First-principles data

CsNaS3 [Cmc2_1]
functional: hybrid DFT (HSE06)
theoretical band gap: 2.55 eV

Mg3Rh2Cd3 [R3m]
functional: DFT (r2SCAN)
theoretical band gap: 0.00 eV

spinel cadmium indium selenide
functional: hybrid DFT (HSE06)
theoretical band gap: 1.06 eV
experiment: CdIn2Se4 (α, P-42m): band gap 1.51 eV (300 K, indirect, absorption)

Sr3PdAs2 [Pnma]
functional: HSE06 with spin-orbit coupling
theoretical band gap: 0.58 eV

Sc3MgO [Pm-3m]
functional: r2SCAN+rVV10
theoretical band gap: 0.00 eV

HgZn3Te4 [Pmn2_1]
functional: DD-RSH-CAM with spin-orbit coupling
theoretical band gap: 1.68 eV

RaCa3Ti4O12 [I4mm]
functional: hybrid DFT (HSE06)
theoretical band gap: 3.75 eV

LuTi7N8 [Fm-3m]
functional: DFT (r2SCAN)
theoretical band gap: 0.00 eV

K3NaW2O8 [C2/c]
functional: DD-r2SCANH with spin-orbit coupling
theoretical band gap: 8.77 eV

NiMnP2O7 [C2]
functional: hybrid DFT (HSE06)
theoretical band gap: 4.73 eV

Ti8C4N3 [C2/m]
functional: DFT (r2SCAN)
theoretical band gap: 0.00 eV

Cu8GeS6 [Pmn2_1]
functional: DFT (r2SCAN)
theoretical band gap: 0.93 eV

MgIn2S4 [P4122]
functional: G0W0 with spin-orbit coupling
theoretical band gap: 2.41 eV

half-Heusler hafnium nickel stannide [F-43m]
functional: hybrid DFT (HSE06)
theoretical band gap: 0.47 eV
experiment: band gap 0.49 eV (roughly, above 200 K, from the activation of conduction, on a single crystal)

Ta8Ir [I4/mmm]
functional: DFT (r2SCAN)
theoretical band gap: 0.00 eV

Bi3SbTe6 [P21/m]
functional: evGW0
theoretical band gap: 1.05 eV

Na2W2O7 [Cmc21]
functional: hybrid DFT (HSE06)
theoretical band gap: 3.59 eV

rutile MoO2 [P42/mnm]
functional: r2SCAN+U
theoretical band gap: 0.00 eV

CuIn3Sb2Te2 [Cmm2]
functional: hybrid DFT (HSE06)
theoretical band gap: 0.57 eV

ZrGe3 [Cmcm]
functional: DFT (r2SCAN)
theoretical band gap: 0.00 eV

BaHgS2 [Pmc2_1]
functional: r2SCAN+rVV10
theoretical band gap: 1.44 eV

Sc11Ga20NbO48 [F222]
functional: hybrid DFT (HSE06)
theoretical band gap: 2.29 eV

Bi7ScTi16O44 [P1]
functional: r2SCANh
theoretical band gap: 3.47 eV

PbGaO2 [R-3m]
functional: DFT (r2SCAN)
theoretical band gap: 0.00 eV